NbMo2(110) surface in No. 139, 13.4 Å thick film by DFT-LDA (remark: doubtful: it includes the strain energy of another functional's geometry) -> surface energy 3.04 J/m²
Pt5LiAg2 in No. 69 by GGA-PBEsol (remark: doubtful: it relaxed to a cell whose proportions differ from the given one's by over 8%) -> density of states within about 0.4 eV of the Fermi level 0.612 states/eV per atom
CuInO3(11-20) surface in No. 160, 6.8 Å thick film by r²SCAN (remark: doubtful: the reference from which the result counts may be unsound) -> surface energy 1.08 J/m²
double perovskite lanthanum zinc titanate by MACE-MPA-0 (machine-learned potential) -> volume 12.7 Å³ per atom [lab value: volume = 12.33 Å³/atom (diffraction)]
Ti4CrGe3 in No. 140 by PET-OMat-S (machine-learned potential) -> elastic constant C44 61.39 GPa, Poisson's ratio (Hill average) 0.263, longitudinal speed of sound in a polycrystal 6.278 km/s, transverse speed of sound in a polycrystal 3.559 km/s, elastic Debye temperature 475.7 K
Cd2HgZn3S6 in No. 156 by r²SCAN -> calculated widest gap near the Fermi level 1.277 eV, calculated gap between filled and empty levels 1.277 eV
Ba8SiGeBr8 in P-1 by PBEsol+D3(BJ) (remark: doubtful: it includes the strain energy of another functional's geometry) -> energy of mixing from Ba4SiBr4 and Ba4GeBr4 in the C2/m structure 0.055 meV/atom
InGa3Al3Sb7 in Imm2, neutral Ga interstitial, 28-atom cell by HSE -> calculated gap between filled and empty levels 0.000 eV
Mg2Hf2CuAgZn2 in No. 115 by r²SCAN (remark: doubtful) -> density of states within about 0.4 eV of the Fermi level 0.354 states/eV per atom
Ba2NbN3 in No. 15, neutral vacancy on the nitrogen sublattice (site 2 of 4), 24-atom simulation cell, with respect to the elemental phases by r²SCAN -> formation energy 3.70 eV
Ba2AgO6I in R-3, neutral Ba vacancy, 40-atom cell, from the pure elements by PBEsol+D3(BJ) (remark: doubtful: it includes the strain energy of another functional's geometry) -> formation energy 9.08 eV
RbTlAu2I4 in No. 23 by r2SCAN+rVV10 -> volume 38.0 Å³ per atom